DFT results

Within B3LYP, 1T-tin disulfide (-1.6% biaxial strain in the (0001) plane) is found to have a calculated smallest direct gap of 3.190 eV. Measurements on unstrained SnS2 (CdI2 type (C6), P-3m1) find a smallest direct gap of 2.88 eV (direct transition, optical absorption).

α-gallium phosphate (+1.5% biaxial strain in the (0001) plane, other dimensions held) was studied in DFT (PBE), where its calculated smallest direct gap equals 4.454 eV. When unstrained GaPO4 (P3121) is measured, the band gap is 7.1 eV.

SrPbCl<sub>4</sub> (R-3m, #166) (+3% uniaxial strain along [11-20]) was studied in HSE06@PBE, where its calculated smallest direct gap equals 5.324 eV.

Within PBE0, BiNbO<sub>4</sub> (bismuth niobate) (Cmmm, #65) is found to have a calculated smallest direct gap of 2.998 eV. When BiNbO4 (P-1) is measured, the band gap is 3.36 eV (powder, diffuse reflectance).

Within DFT (PBEsol), cubic cadmium sulfide (F-43m, #216) is found to have a calculated smallest direct gap of 1.008 eV. In the lab, it shows a band gap of 2.5 eV (cubic, 298 K).

Within HSE06@PBE, LaYAl<sub>2</sub>O<sub>6</sub> (I-42m, #121) (+1.6% uniaxial strain along [100]) is found to have a calculated smallest direct gap of 5.497 eV.

Within mBJ, Ga5BN6 (R3) is found to have a calculated smallest direct gap of 3.425 eV.

CaMgRb<sub>2</sub>F<sub>6</sub> (Fm-3m, #225) (-1% uniaxial strain along [001]) was studied in HSE06@PBE, where its calculated smallest direct gap equals 8.950 eV.

Cs<sub>2</sub>ClBr (P4/mmm, #123) was studied in PBE+D3(BJ), where its calculated smallest direct gap equals 4.659 eV.

Within optB88-vdW, NaLiAl<sub>2</sub>S<sub>4</sub> (C222<sub>1</sub>, #20) is found to have a calculated smallest direct gap of 3.427 eV.

LuScTa<sub>2</sub>O<sub>8</sub> (P2, #3) was studied in rSCAN, where its calculated smallest direct gap equals 4.602 eV.

Within GW (G0W0@PBE), perovskite potassium tantalate is found to have a calculated smallest direct gap of 4.035 eV. In experiments on it, the smallest direct gap is 4.35 eV (single crystal, spectroscopic ellipsometry).

Within DFT (PBE), Cd5S4Se (Imm2) (+2.4% uniaxial strain along [001], other dimensions held) is found to have a calculated smallest direct gap of 1.010 eV.

Within DFT (r2SCAN), HfZrSn<sub>2</sub>Se<sub>8</sub> (C2, #5) (-3% biaxial strain in the (010) plane, other dimensions held) is found to have a calculated smallest direct gap of 1.067 eV.

Within DFT (PBE), a 2D sheet of PbSn<sub>3</sub>O<sub>4</sub> (+2.4% uniaxial strain along a shortest lattice vector) is found to have a calculated smallest direct gap of 2.722 eV.

ordered In0.25Ga0.25Al0.5P (R3m) ((10-10) biaxial strain, ε = -0.75%) was studied in PBE+D3, where its calculated smallest direct gap equals 1.245 eV.

Within DFT (PBEsol), a 2D sheet of W<sub>3</sub>Se<sub>5</sub>Te is found to have a calculated smallest direct gap of 1.615 eV.

Within PBE0@PBE, Mg<sub>2</sub>Pt<sub>3</sub>O<sub>8</sub> (R-3m, #166) is found to have a calculated smallest direct gap of 4.203 eV.

Ba<sub>2</sub>ZrTiO<sub>6</sub> (P4/mmm, #123) (at 4 GPa) was studied in DFT (PBEsol), where its calculated smallest direct gap equals 2.430 eV.

A 2D sheet of Bi<sub>4</sub>Sb<sub>2</sub>Te<sub>9</sub> (+0.5% biaxial strain in its plane) was studied in DFT (PBEsol), where its calculated smallest direct gap equals 1.068 eV.

Within hybrid DFT (HSE06), Si<sub>3</sub>N<sub>4</sub> (silicon nitride) (P6<sub>3</sub>/m, #176) (at 20 GPa, started as P63) is found to have a calculated smallest direct gap of 6.211 eV. In the lab, Si3N4 (c (cubic), Fd-3m) at ambient pressure shows a band gap of 4.8 eV.

Within GW (G0W0@PBE), ZrO<sub>2</sub> (zirconia) (P4<sub>2</sub>/nmc, #137) (-1.5% biaxial strain in the (001) plane, other dimensions held) is found to have a calculated smallest direct gap of 5.783 eV. Experiment gives ZrO2 (tetragonal, P42/nmc) a smallest direct gap of 5.87 eV (film, nanostructure, 5 nm layers in Al2O3 nanolaminate, Al2O3 absorption subtracted, optical transmission and reflection).

Within hybrid DFT (HSE06), NaBaCeAsO6 (F-43m) ((001) biaxial strain, ε = -4.5%) is found to have a calculated smallest direct gap of 4.146 eV.

vacancy-ordered double perovskite rubidium hexaiodoplatinate was studied in PBE0@PBE, where its calculated smallest direct gap equals 1.838 eV. Experiment gives Rb2PtI6 (Fm-3m) an optical gap of 1.33 eV (powder).

WSSe (R3m) was studied in HSE06@PBE, where its calculated smallest direct gap equals 2.368 eV. Experiment gives WSSe (alloy, P63/mmc) an optical gap of 1.77 eV (1 layer, micro-photoluminescence peak).

A sheet of MgZnCl4 was studied in PBE+D3, where its calculated smallest direct gap equals 4.977 eV.

Within HSE06@PBE, GaAl<sub>3</sub>P<sub>3</sub>As (Cm, #8) (+1% biaxial strain in the (001) plane) is found to have a calculated smallest direct gap of 2.380 eV.

Within GW (G0W0@PBEsol), Li2ClBr (P3m1) (+1% biaxial strain in the (0001) plane) is found to have a calculated smallest direct gap of 7.758 eV.

Within HSE06@PBE, Mg<sub>3</sub>Zn<sub>3</sub>Al<sub>4</sub>N<sub>8</sub> (C2, #5) (+1.5% uniaxial strain along [010]) is found to have a calculated smallest direct gap of 3.362 eV.

Within DFT (r2SCAN), CuBiNF (P3m1, #156) is found to have a calculated smallest direct gap of 0.834 eV.

SnPtS<sub>2</sub>Se<sub>2</sub> (P2/m, #10) was studied in B3LYP, where its calculated smallest direct gap equals 1.545 eV.

Within HSE06@PBE, Ca<sub>2</sub>ZrPbO<sub>6</sub> (P4/mmm, #123) is found to have a calculated smallest direct gap of 3.630 eV.